Compound  Symmetry  measured  Theory  Remark  ΔHf [eV per atom]
PbTiS3  P4mm  -  rSCAN  doubtful: it includes the strain energy of another functional's geometry  -1.06
LaSi2Ge2  P-3m1  -  PBE+D3(BJ)  doubtful: it includes the strain energy of another functional's geometry  -0.29
PtAgCu2  I-4m2  -  PBE  -  -0.01
LaYO3  P3m1  -  PBEsol  -  -3.56
ScB3N4  P-43m  -  PET-OMAD-S (machine-learned potential)  -  -0.79
Al3NSb2  I-4m2  -  PET-OMat-S (machine-learned potential)  -  -0.12
half-Heusler TaFeSb  F-43m  -  TPSS  -  -0.25
Ga2AlPAs2  I-4m2  -  PBE+D4  -  -0.37
TiTaGe2  P4mm  -  PBEsol  -  -0.37
TaRhRu2  P4/mmm  -  PBEsol  -  -0.33
PtRhCu6  P-6m2  -  MACE-MPA-0 (machine-learned potential)  -  -0.04
TaSiC2  R3m  -  LAK  doubtful: it includes the strain energy of another functional's geometry  0.03
NaNCO  R3m  formation enthalpy = -405 kJ/mol, or -1.05 eV/atom (298.15 K, critically evaluated thermochemical data)  PBEsol  -  -0.97
rock-salt TiC  Fm-3m  formation enthalpy = -183.7 kJ/mol (298 K, composition close to stoichiometric)  r²SCAN  -  -1.04
HfZrCSi  P4/mmm  -  PBE  doubtful: it includes the strain energy of another functional's geometry  -0.40
In2GaAsSb2  I-4m2  -  r²SCAN+rVV10  doubtful: it includes the strain energy of another functional's geometry  -0.23